{"compound": "V₃Cr₂B₁₂", "space_group": "R-3m", "method": "DFT (r2SCAN)", "shear elastic modulus [GPa]": 239, "E [GPa]": 549}
{"compound": "LiYbAlF₆", "space_group": "P-31c", "method": "DFT (r2SCAN)", "shear elastic modulus [GPa]": 37.2, "E [GPa]": 96}
{"compound": "PbMgO₃", "space_group": "R-3", "method": "DFT (r2SCAN)", "shear elastic modulus [GPa]": 66, "E [GPa]": 171}
{"compound": "K₂NiC₂", "space_group": "P-3m1", "method": "DFT (r2SCAN)", "shear elastic modulus [GPa]": 18, "E [GPa]": 46}
{"compound": "Re2Rh2Ir", "space_group": "R3m", "method": "DFT (r2SCAN)", "shear elastic modulus [GPa]": 173, "E [GPa]": 444}
{"compound": "CsAg₂BaTe₄", "space_group": "I4mm", "system": "no spin", "method": "r²SCAN+rVV10", "shear elastic modulus [GPa]": 15, "E [GPa]": 39}
{"compound": "YPd2In", "space_group": "Fm-3m", "method": "DFT (PBE)", "shear elastic modulus [GPa]": 31.5, "E [GPa]": 86}
{"compound": "ZrFeP", "space_group": "Pnma", "method": "DFT (PBE)", "shear elastic modulus [GPa]": 120.9, "E [GPa]": 302}
{"compound": "TaNi₂Os", "space_group": "Pmmn", "method": "DFT (r2SCAN)", "shear elastic modulus [GPa]": 100, "E [GPa]": 267}
{"compound": "ZnCrWO₇", "space_group": "P2₁", "method": "DFT (r2SCAN)", "shear elastic modulus [GPa]": 15.5, "E [GPa]": 38}
{"compound": "NiPd₂Te₂", "space_group": "P-4m2", "method": "DFT (r2SCAN)", "shear elastic modulus [GPa]": 12, "E [GPa]": 35}
{"compound": "InP", "method": "DFT (r2SCAN)", "shear elastic modulus [GPa]": 34, "E [GPa]": 88, "measured": "shear modulus = 34 GPa, Young's modulus = 89 GPa"}
{"compound": "LiAlCr₂N₄", "space_group": "Pnnm", "method": "DFT (r2SCAN)", "shear elastic modulus [GPa]": 224, "E [GPa]": 529}
{"compound": "MoPt₂Zn", "space_group": "P4/mmm", "method": "DFT (r2SCAN)", "shear elastic modulus [GPa]": 107.7, "E [GPa]": 280}
{"compound": "rhombohedral CoZrF6", "space_group": "R-3", "method": "r²SCAN+U", "shear elastic modulus [GPa]": 21.1, "E [GPa]": 39}
{"compound": "BaPd4Se6", "space_group": "C2/m", "method": "DFT (r2SCAN)", "shear elastic modulus [GPa]": 15, "E [GPa]": 38}
{"compound": "Th₂AgAl₃", "space_group": "P6/mmm", "method": "DFT (r2SCAN)", "shear elastic modulus [GPa]": 43, "E [GPa]": 110}
{"compound": "Ti₂CN", "space_group": "P4/mmm", "method": "DFT (r2SCAN)", "shear elastic modulus [GPa]": 214, "E [GPa]": 513, "measured": "Ti2CN (alloy, Fm-3m): Young's modulus = 430 GPa (sound velocity)"}
{"compound": "LiB3C", "space_group": "P4/mbm", "method": "DFT (r2SCAN)", "shear elastic modulus [GPa]": 64, "E [GPa]": 171}
{"compound": "MoPt₂Si₃", "space_group": "Pmc2₁", "method": "DFT (PBE)", "shear elastic modulus [GPa]": 93, "E [GPa]": 240}
{"compound": "LuScNi₂", "space_group": "Pmmn", "method": "DFT (r2SCAN)", "shear elastic modulus [GPa]": 30, "E [GPa]": 83}
{"compound": "Mo4CP3", "space_group": "P63/mmc", "method": "DFT (r2SCAN)", "shear elastic modulus [GPa]": 85, "E [GPa]": 227}
{"compound": "Ti₃B₄", "space_group": "Immm", "method": "DFT (r2SCAN)", "shear elastic modulus [GPa]": 226.5, "E [GPa]": 513}
{"compound": "Tl₃LuNb₂O₈", "space_group": "P-3m1", "method": "r²SCAN+rVV10", "shear elastic modulus [GPa]": 24, "E [GPa]": 63}
{"compound": "NbNiGe", "space_group": "Pnma", "method": "DFT (r2SCAN)", "shear elastic modulus [GPa]": 78, "E [GPa]": 208}
{"compound": "wurtzite-stannite Ag₂HgSnS₄", "method": "r²SCAN+rVV10", "shear elastic modulus [GPa]": 12, "E [GPa]": 34}
{"compound": "EuSiO₃", "space_group": "P2₁2₁2₁", "method": "DFT (r2SCAN)", "shear elastic modulus [GPa]": 35, "E [GPa]": 88}
{"compound": "Sr₂VSiO₆", "space_group": "Fm-3m", "system": "no spin", "method": "DFT (r2SCAN)", "shear elastic modulus [GPa]": 137, "E [GPa]": 338}
{"compound": "AlTaO₄", "space_group": "I4₁md", "method": "DFT (r2SCAN)", "shear elastic modulus [GPa]": 129.3, "E [GPa]": 328}
{"compound": "MnSi", "space_group": "Pm-3m", "method": "DFT (PBE)", "shear elastic modulus [GPa]": 100, "E [GPa]": 262}
{"compound": "Ti₄Nb₃Sn", "space_group": "Im-3m", "method": "DFT (PBE)", "shear elastic modulus [GPa]": 18, "E [GPa]": 53}
{"compound": "YGe2", "space_group": "Cmcm", "method": "DFT (r2SCAN)", "shear elastic modulus [GPa]": 49, "E [GPa]": 121}